| crystal | space group | system | functional | remark | volume per atom [Å³/atom] | expt. |
|---|---|---|---|---|---|---|
| NbZrO4 | No. 119 | - | PBEsol | - | 14 | - |
| MgBeZn2Se4 | Aem2 | - | MACE-MPA-0 (machine-learned potential) | - | 23 | - |
| Pt2CoNiAl6 | Pm | +4.5% biaxial strain in the (001) plane | r2SCAN | - | 16 | - |
| Hf2S2SeTe | P21/m | - | PET-OMat-S (machine-learned potential) | doubtful: it relaxed to a cell whose proportions differ from the given one's by over 8% | 32 | - |
| As2SSe2 | No. 166 | under uniaxial strain of -1.2% in the [11-20] direction | HSE06+D3 | - | 22 | - |
| ScKS2 | No. 194 | - | r2SCAN | - | 23 | ScKS2 (R-3m): volume 22.76 Å³/atom (292 K, diffraction) |
| Sn2ZrO4 | P42/mbc | - | MACE-MPA-0 (machine-learned potential) | - | 18 | - |
| AlGaHgSe3Te | No. 1 | - | PBEsol | - | 27 | - |
| CdSnBr6 | P3 | - | PBEsol | - | 30 | - |
| IrRuLaAsP | No. 21 | - | MS-PBEl | - | 19 | - |
| ordered Mo0.5W0.5N2 | No. 187 | +2% (11-20) biaxial strain | r2SCAN | - | 10 | - |
| ZnPt6Sb | No. 123 | -1.2% (001) biaxial strain | PBEsol | - | 15 | - |
| CoIrRu | No. 156 | under 12 GPa pressure | PET-OMat-S (machine-learned potential) | - | 13 | - |
| Al3Pd4La2Si | No. 115 | +0.8% (100) biaxial strain | HSE06 | - | 19 | - |
| Co2Ru2NbTi | No. 44 | +1.5% (010) biaxial strain | PBEsol | - | 14 | - |
| PbSrCu2Lu2Se6 | No. 38 | - | r2SCAN | - | 24 | - |
| Fe6Hf2B | No. 225 | - | PET-OMat-S (machine-learned potential) | - | 12 | - |
| In2AsAl2P5 | I-4m2 | - | PBEsol | - | 22 | - |
| Y4Ag2InGa | R-3m | - | MS0 | - | 24 | - |
| MoHf4Si3C8 | No. 156 | - | r2SCAN | - | 13 | - |
| CoIr | P3m1 | - | MACE-MPA-0 (machine-learned potential) | - | 13 | - |
| Sc3Au2In | P4/mmm | - | SevenNet-l3i5 (machine-learned potential) | - | 21 | - |
| Cr4ZrSe8 | P-3m1 | - | PBEsol | - | 19 | - |
| InHg2CuS4 | No. 8 | - | r2SCAN | - | 24 | - |